Simulation summary

* BS2Se3Y6(010) surface (space group C2/m), thickness t = 17.6 Å: MVS average DOS within approximately ±0.2 eV of the Fermi level 0.376 states/eV per atom
* TcBr3 (space group Pmmn), neutral Br vacancy (site 1 of 4), 32-atom cell: optB88-vdW average DOS within approximately ±0.4 eV of the Fermi level 0.982 states/eV per atom
* LaAsS (space group Pnma), neutral As-on-S antisite, 48-atom cell: HSE total spin moment per cell 1 μ_B, largest atomic spin magnetic moment 0.285 μ_B
* Ruddlesden-Popper Ba2ZrO4 (space group I4/mmm), Ti substituting for Ba, 1 in 10: GGA-PBEsol (remark: doubtful: the moment doesn't fit the electron count, so bands are partly filled on this k-mesh) total spin moment per cell 1.778 μ_B, largest atomic spin magnetic moment 0.650 μ_B
* AuNi4Sc (space group F-43m), V_Sc^× center, calculated in a cell of 24 atoms: HISS average DOS within approximately ±0.4 eV of the Fermi level 0.559 states/eV per atom
* AsITe (space group C2/m), V_As^× center, calculated in a cell of 36 atoms: HISS computed width of the largest electronic gap close to E_F 0.680 eV, largest atomic spin magnetic moment 0.399 μ_B
* GeHfNi (space group F-43m), V_Ni^× center, calculated in a cell of 24 atoms: DD-r2SCANH computed width of the largest electronic gap close to E_F 0.374 eV, computed electronic gap between occupied and empty levels 0.374 eV
* AuPt2Te3(0001) surface (space group P-3m1), thickness t = 10.2 Å: GGA-PBEsol average DOS within approximately ±0.2 eV of the Fermi level 0.292 states/eV per atom
* AcBeGeH (space group P3m1), Ge_Be^× center, calculated in a cell of 36 atoms: DD-RSH-CAM computed electronic gap between occupied and empty levels 0.079 eV
* β-MgMoO4 (space group C2/m), Pb substituting for Mo (site 1 of 2), 1 in 4: DSH (remark: doubtful) computed width of the largest electronic gap close to E_F 5.753 eV; vs lab value: undoped MgMoO4 (C2/m): band gap = 4.97 eV (single crystal, optical absorption edge)
* chalcopyrite cadmium tin diphosphide (space group I-42d): r²SCAN a 5.938 Å, lattice parameter c 11.58 Å; vs lab value: a = 5.9, c = 11.513 Å (X-ray diffraction)
* Ga2LaPt, thin (001)-oriented layer, thickness t ≈ 9 Å (ordered-cell indices), Sn substitution at the outermost Ga sites: HISS E_vac − E_F 4.45 eV
* Ag7Au2Ga2 (space group C2/m): GGA-PBEsol a 5.724 Å, b-axis lattice constant 8.013 Å, lattice parameter c 8.102 Å, ρ_calc 11.55 g cm⁻³, mean NN distance 2.651 Å, lattice parameter β (conventional cell) 94.80 °
* Föppl-structure dilithium peroxide, As_O center, with 25% arsenic: r²SCAN (remark: doubtful: the moment doesn't fit the electron count, so bands are partly filled on this k-mesh) total spin moment per cell 0.876 μ_B, largest atomic spin magnetic moment 0.456 μ_B
* kotulskite (palladium monotelluride) (space group P63/mmc), Li_Pd center, 1 of 16 replaced: r²SCAN a 4.186 Å, lattice parameter c 5.738 Å, avg. dopant–NN distance (8 neighbors) 2.851 Å, ΔV/V (per-atom volumes) 0.227 %
* Ag3In3Zn(0001) surface (space group P63/mmc), thickness t = 11.1 Å: r²SCAN E_vac − E_F 4.17 eV
* Ag2LaY(110) surface (space group Fm-3m), thickness t = 7.8 Å: r²SCAN surface energy γ 0.94 J/m²
* δ′-dititanium nitride (space group I41/amd), Mo_Ti center, 1 of 20 replaced: DFT-LDA average DOS within approximately ±0.4 eV of the Fermi level 0.526 states/eV per atom
* Ir3Si (space group I4/mcm), Ge_Si center, with 12.5% germanium: HISS average DOS within approximately ±0.4 eV of the Fermi level 0.343 states/eV per atom
* GaNi2O4 (space group I41/amd), Al_Ga center, 1 of 4 replaced: r²SCAN a 5.778 Å, lattice parameter c 8.156 Å, avg. dopant–NN distance (4 neighbors) 1.801 Å, ΔV/V (per-atom volumes) -0.899 %
* Au4Bi4InSb2Sn (space group Pm): HSE computed energy gap 0.00 eV
* Cs2Tl3Cl5 (space group C2/m), (010) surface, 6.8 Å film: HSE computed energy gap 3.81 eV
* TaCo2Al (space group Fm-3m), W substituting for Ta, 1 in 8: HSE03 average DOS within approximately ±0.4 eV of the Fermi level 0.175 states/eV per atom, spin polarization around the Fermi energy 56.35 %, total spin moment per cell 17 μ_B, largest atomic spin magnetic moment 1.421 μ_B
* Ba2CaO6Ta (space group C2/m), V_Ba^× center, calculated in a cell of 30 atoms: HSE average DOS within approximately ±0.4 eV of the Fermi level 0.600 states/eV per atom